Simulation summary

In the lab, MnSO4 (Cmcm) shows an ordered moment of 4.8 μB (orthorhombic, for Mn, 4.2 K). MnSO4 (Cmcm) was studied in r2SCAN+rVV10, where its site-resolved spin magnetic moment of Mn equals 4.19 μB.
When CsMnBr3 (P63/mmc) is measured, the ordered moment is 3.3 μB (for Mn, neutron diffraction). CsMnBr<sub>3</sub> (P6<sub>3</sub>/mmc) was studied in HSE06, where its site-resolved spin magnetic moment of Mn equals 4.55 μB.
La4Cu6MnS10 (P-1) was studied in revPBE+D3 (remark: D3 may have made this false), where its site-resolved spin magnetic moment of Mn equals 4.09 μB.
Within PBE0, Heusler Ru2MnSi (Fm-3m) is found to have a site-resolved spin magnetic moment of Mn of 3.70 μB.
Experiment gives BaMn2As2 (I4/mmm) an ordered moment of 3.9 μB (ThCr2Si2 type, for Mn). Within PBE+U, BaMn<sub>2</sub>As<sub>2</sub> (I4/mmm) is found to have a site-resolved spin magnetic moment of Mn of 4.33 μB.
Measurements on Mn2SiO4 (Pnma) find an ordered moment of 5 μB (orthorhombic, for Mn, 4.2 K). tephroite (Mn<sub>2</sub>SiO<sub>4</sub>) was studied in LAK, where its site-resolved spin magnetic moment of Mn equals 4.25 μB.
Within PBEsol, thortveitite-type Mn2P2O7 (C2/m) is found to have a site-resolved spin magnetic moment of Mn of 4.09 μB.
MnSiO<sub>3</sub> (P2<sub>1</sub>/c) was studied in revPBE+D3 (remark: D3 may have made this false), where its site-resolved spin magnetic moment of Mn equals 4.09 μB.
When MnFe2O4 (Fd-3m) is measured, the ordered moment is 4.6 μB (spinel, for Mn, 4.2 K, tetrahedral A-site average, about 81% Mn, rest Fe, neutron diffraction) and the ordered moment is 4.6 μB (spinel, for Fe, 4.2 K, octahedral B-site average, about 90% Fe, rest Mn, neutron diffraction). Within BLYP, spinel MnFe2O4 (Fd-3m) is found to have a site-resolved spin magnetic moment of Mn of 3.09 μB and a site-resolved spin magnetic moment of Fe of 3.60 μB.
Experiment gives MnBr2 (P-3m1) an ordered moment of 5 μB (CdI2 type, for Mn). MnBr<sub>2</sub> (P-3m1) was studied in revPBE (remark: it relaxed far from the starting structure), where its site-resolved spin magnetic moment of Mn equals 4.45 μB.
Measurements on YMnO3 (P63cm) find an ordered moment of 3.09 μB (hexagonal ferroelectric, for Mn, 1.5 K, neutron powder diffraction). YMnO3 (P63cm) was studied in rVV10, where its site-resolved spin magnetic moment of Mn equals 3.03 μB.
Measurements on MnGa4 (Im-3m) find an ordered moment of 0.8 μB (cubic PtHg4 type, for Mn, 1.5 K, neutron powder diffraction). Within r2SCAN+D3, MnGa<sub>4</sub> (Im-3m) is found to have a site-resolved spin magnetic moment of Mn of 1.83 μB.
BiMn2O5 (Pbam) was studied in LDA, where its site-resolved spin magnetic moment of Mn equals 2.73 μB.
Pb<sub>2</sub>MnO<sub>4</sub> (P-42<sub>1</sub>c) was studied in r2SCAN, where its site-resolved spin magnetic moment of Mn equals 2.46 μB.
Experiment gives MnTiO3 (R-3) an ordered moment of 4.55 μB (I, for Mn, neutron diffraction). Within MS2, pyrophanite (MnTiO<sub>3</sub>) (R-3) is found to have a site-resolved spin magnetic moment of Mn of 4.00 μB.
When MnAl2O4 (Fd-3m) is measured, the ordered moment is 3.91 μB (cubic, for Mn, 4.2 K). MnAl<sub>2</sub>O<sub>4</sub> spinel was studied in vdW-DF3-opt2, where its site-resolved spin magnetic moment of Mn equals 3.84 μB.